Computed values

[DFT (PBE)] RhNiCu in I4mm, tetragonal: calculated energy gap = 0.00 eV
[DFT-LDA] NiPb3P4 in I-42m, tetragonal, biaxial ε_∥ = +1%, (100) plane: calculated energy gap = 0.00 eV
[revPBE] Li2LuBiS4 in C2/m, monoclinic: volume per atom = 21.5 Å³ per atom
[DFT (PBEsol)] Zr3Si3N8 in R3, rhombohedral (remark: doubtful): orientationally averaged effective hole mass (harmonic average) = 1.502 m_0
[MACE-MPA-0 (machine-learned potential)] NiZn2Te3 in Imm2: volume per atom = 27.7 Å³ per atom
[DFT (r2SCAN)] tin carbide in P6_3mc, hexagonal, biaxial ε_∥ = +2%, (0001) plane: electron effective mass = 0.08 m_0
[MACE-MPA-0 (machine-learned potential)] α-Ga4GeO8 in C2/m: volume per atom = 11.3 Å³ per atom; vs experiment: volume = 10.84 Å³/atom (diffraction)
[DFT (PBE)] Ru3Ir in Imm2, orthorhombic: volume per atom = 13.9 Å³ per atom
[PBE+D3(BJ)] TaW2MoS8 in Pmm2, orthorhombic, uniaxial strain ∥ [100]: +1.6%: density of electronic states g(E) within roughly 0.4 eV on either side of the Fermi level = 0.218 states/eV per atom, energy relative to the unstrained structure = 2.877 meV per atom, uniaxial stress (+ tensile, − compressive) = 3.337 GPa
[GW (G0W0@LDA)] rock-salt strontium telluride: calculated energy gap = 2.91 eV; vs experiment: smallest direct gap = 3.6 eV (optical spectroscopy)
[DFT (PBE)] CuBiCl4 in C2/m, monoclinic (remark: doubtful): orientationally averaged effective hole mass (harmonic average) = 2.345 m_0
[DFT (PBE)] NaTaO3 in R-3: volume per atom = 13.4 Å³ per atom; vs experiment: NaTaO3 (Pnma): volume = 12.54 Å³/atom (diffraction)
[DFT (r2SCAN)] KAgV2O6 in C2/c: maximum spin magnetic moment on a single atom = 0.000 μ_B
[DFT (r2SCAN)] Mn2RuPtSb2 in Pmn2_1, orthorhombic: total magnetic moment per atom = 1.27 μ_B/atom
[PBE+D3(BJ)] BiInTa2Se8 in P2, monoclinic: lattice constant a = 5.857 Å, unit-cell parameter b = 7.862 Å, lattice parameter c = 6.453 Å, volumetric mass density = 7.363 g/cm3, average distance from each atom to its closest neighbor = 2.618 Å, lattice angle β of the conventional cell = 90.86 degrees
[rVV10] WTiS2Te2 in P-6m2: frequency of the lowest Γ-point optical mode (negative values denote imaginary frequencies) = 20.46 cm^-1